Simulation summary

β-NaFeO2-type LiGaS2
functional: HSE06 hybrid DFT
calculated energy band gap: 4.2 eV
observed: optical gap 4.02 eV (at 80 K, from a Tauc plot of absorption, on a single crystal)